Simulation summary

In2 Lu4 O9 (C2/m); HSE06; ΔEf -2.90 eV atom⁻¹
Fe2 K1 Rb1 Se4 (C2); r²SCAN; ΔEf -0.94 eV atom⁻¹
Ag2RuNbO6 (R-3); r²SCAN; ΔEf -1.40 eV atom⁻¹
Cl3 Cs3 I2 (P4/mmm); r2SCAN+rVV10; ΔEf -1.72 eV atom⁻¹
strontium iron niobate (Fm-3m); r²SCAN; ΔEf -2.86 eV atom⁻¹
beta-sodium disulfide (P63/mmc); r²SCAN; ΔEf -1.01 eV atom⁻¹; vs expt.: formation enthalpy = -398 kJ/mol (powder, 298.15 K, experimental value quoted from the National Bureau of Standards tables)
Ba10N5IBr4 (R-3m); r2SCAN+rVV10; ΔEf -1.46 eV atom⁻¹
UCo4B4 (P42/nmc); PBE; ΔEf -0.42 eV atom⁻¹
tungsten disulfide (Pm); PBE; ΔEf -0.72 eV atom⁻¹; vs expt.: WS2 (hexagonal, P63/mmc): formation enthalpy = -259.4 kJ/mol (298 K)
2H-MoTe2 (P63/mmc); r²SCAN; ΔEf -0.31 eV atom⁻¹; vs expt.: MoTe2 (P21/m): formation enthalpy = -84 kJ/mol (powder, 298.15 K, quoted from O'Hare and Hope)
Pd2 Tl3 Y12 (I4/mmm); r²SCAN; ΔEf -0.41 eV atom⁻¹
Ge1 Mn2 Te3 (P63/mmc); r2SCAN+rVV10; ΔEf -0.35 eV atom⁻¹